Computed values

1. Cu2Al3 (P-3m1), +2% uniaxial strain along [11-20], other dimensions held: EAM (force field) (remark: without LO-TO splitting) highest phonon wavenumber at q = 0 (without LO–TO splitting) 387 cm⁻¹
2. Sb<sub>3</sub>GaS<sub>4</sub>Te<sub>2</sub> (Cm, no. 8): PET-OMAD-S+D3(BJ) (machine-learned potential) Poisson's ratio from the Hill-averaged bulk and shear moduli 0.320
3. La<sub>4</sub>TeSe<sub>3</sub>At<sub>4</sub> (Cm, no. 8): DFT (LDA) volume per atom 38.1 Å³/atom
4. Zr2CrAu (Fm-3m): DFT-r2SCAN (remark: doubtful: a missing or small moment may come from starting with too little spin, or none) volume per atom 18.3 Å³/atom
5. tin carbide Sn<sub>2</sub>C<sub>3</sub> (I-4m2, no. 119): DFT (LDA) (remark: doubtful: the gap is so narrow that the bands may be crossed or inverted) theoretical E<sub>g</sub>^dir 0.163 eV
6. scheelite-type ScVO4 (I41/a): DFT-HSE06 theoretical E<sub>gap</sub> 4.12 eV [lab value: ScVO4 (I41/amd): optical gap 3.49 eV (77 K, lowest band of the luminescence excitation spectrum)]
7. TiNiCuAl (F-43m), at 8 GPa: BEEF-vdW density of states N(E) averaged over approximately E<sub>F</sub> ± 0.2 eV 0.500 states/eV per atom, average band velocity magnitude at E<sub>F</sub> 3.104 10⁵ m/s
8. cobalt nickel germanide Co<sub>2</sub>NiGe<sub>2</sub> (R3m, no. 160), -0.8% uniaxial strain parallel to [11-20]: DFT-r2SCAN density of states N(E) averaged over approximately E<sub>F</sub> ± 0.2 eV 0.488 states/eV per atom, ΔE vs. the undeformed cell 0.361 meV atom⁻¹, uniaxial normal stress (compression negative) -1.232 GPa
9. Tl2SrPbBr6 (R3): SevenNet-l3i5 (machine-learned potential) arithmetic mean of the Voigt and Reuss shear moduli 4.98 GPa, E<sub>VRH</sub> 13.69 GPa, highest Gamma-point phonon wavenumber of the calculated cell 128.9 cm⁻¹, Poisson's ratio from the Hill-averaged bulk and shear moduli 0.375, speed of sound (longitudinal, polycrystalline) 2.270 km s⁻¹, transverse sound velocity v<sub>t</sub> of the polycrystalline aggregate 1.014 km s⁻¹
10. HfTaGe4 (C2/m): HISS volume per atom 16.8 Å³/atom
11. TiP<sub>2</sub>O<sub>6</sub>F<sub>2</sub> (P-3, no. 147): r2SCAN+D3(BJ) (remark: without LO-TO splitting) highest phonon wavenumber at q = 0 (without LO–TO splitting) 1146 cm⁻¹
12. LiBS2 (I-42d): vdW-DF2 volume per atom 15.4 Å³/atom